Calculated properties

Within revTPSS, cubic Pd₃Sb (space group Pm3̄m) is found to have an atomic volume of 15.8 Å^3/atom. tetragonal CdZnSe₂ (space group P4/mmm) was studied in r²SCAN, where its atomic volume equals 21.0 Å^3/atom. hexagonal W₂Ir₃Ni₃ (space group P6̄m2) was studied in GGA-PBEsol, where its atomic volume equals 13.1 Å^3/atom. Within SevenNet-0+D3(BJ) (machine-learned potential), monoclinic C₄H₂N₂O₄ (space group P2₁/c) (pressurized to 6 GPa) is found to have an atomic volume of 8.4 Å^3/atom. Experiment gives C4H2N2O4 (P21/c) at ambient pressure a volume of 10.12 Å³/atom (293 K, diffraction).